Formula	Symmetry	Case	Method	Remark	Result	experimental value
orthorhombic NbSi8Ti3	Amm2, orthorhombic	-	SevenNet-0 (machine-learned potential)	-	lowest ω_opt(Γ) (< 0 if imaginary) 96.35 1/cm	-
rhombohedral ordered AlP0.25As0.75	R3m, rhombohedral	-	PET-MAD-S 1.6 (machine-learned potential)	without LO-TO splitting	ω_max(Γ) 440 1/cm	-
orthorhombic BiCuSeTe	Pmc21, orthorhombic	+3% biaxial strain in the (100) plane, other dimensions held	PBE	-	E_strain 7.690 meV atom⁻¹; average in-plane stress (tensile positive) 1.431 GPa	-
trigonal AgAlCo	P3m1, trigonal	+2.4% biaxial strain in the (0001) plane	CHGNet 0.3.0 (machine-learned potential)	-	E_strain 11.11 meV atom⁻¹; average in-plane stress (tensile positive) 4.740 GPa	-
Li3Fe2CoO6	C2/m	-	PBE+U	-	mean atomic volume 9.0 Å^3/atom	-
C14 Co3Nb2Si	-	-	PBE	-	magnetic moment per atom 0.00 μB per atom	-
Cd2SSe	P3m1	+3% uniaxial strain along [0001]	PET-MAD-S 1.6 (machine-learned potential)	-	mean atomic volume 27.3 Å^3/atom	-
rhombohedral ordered Al1.5Ga0.5O3	R-3, rhombohedral	+2% biaxial strain in the (0001) plane, other dimensions held	HSE06@PBE	-	calculated band gap E_g 6.09 eV	Al1.5Ga0.5O3 (alloy, R-3c): band gap = 7.88 eV (film, XPS energy-loss onset)
tetragonal F4HgRb2	I4/mmm, tetragonal	at 2 GPa	PBEsol	-	mean atomic volume 19.6 Å^3/atom	-
MnP-type iridium monosilicide	Pnma, orthorhombic	-	LDA	-	mass density 13.14 g/cc; mean NN distance 2.406 angstrom; a-axis lattice constant 5.521 angstrom; b 3.224 angstrom; c-axis lattice parameter 6.255 angstrom; average nearest-neighbor distance at the 10-coordinate Ir site 2.643 angstrom	density = 13.065 g/cm³ (X-ray), a = 5.546 Å (powder, on the paper's own axes)
SnSi5	C2/m	-	r²SCAN	-	electron effective mass 0.27 m0	-
orthorhombic N7Ti4Zr3	Immm, orthorhombic	-3% biaxial strain in the (100) plane	PBE	-	first-shell Ti bond distance (max.) 2.198 angstrom; lattice strain perpendicular to the (100) planes 1.994 %	-
tetragonal HgSeTe2Zn2	I-4m2, tetragonal	-	PET-OMAD-S (machine-learned potential)	-	elastic stiffness constant C44 28.80 GPa; Poisson's ratio (Hill) 0.323; longitudinal wave speed c_L in a polycrystal 3.415 km/s; S-wave velocity of the polycrystalline material 1.746 km/s; Debye temperature from elastic constants 191.7 K	-
CsCl-type caesium auride	-	-	LDA	without LO-TO splitting	ω_max(Γ) 68 1/cm	-
trigonal PbSSe2Sn2	P3m1, trigonal	-	vdW-DF-cx	-	Voigt–Reuss–Hill shear modulus 31.07 GPa; E_VRH 78.70 GPa; elastic stiffness constant C11 95.80 GPa; elastic stiffness constant C12 28.93 GPa; elastic stiffness constant C13 43.91 GPa; elastic stiffness constant C33 80.02 GPa	-
trigonal ordered In0.5Ga0.5S0.375Se0.625	P3m1, trigonal	+2.25% shear strain between [1-100] and [0001]	PBE+D3(BJ)	-	mean NN distance 2.522 angstrom; d_min(Se–first shell) 2.490 angstrom; first-shell Se bond distance (max.) 2.619 angstrom	-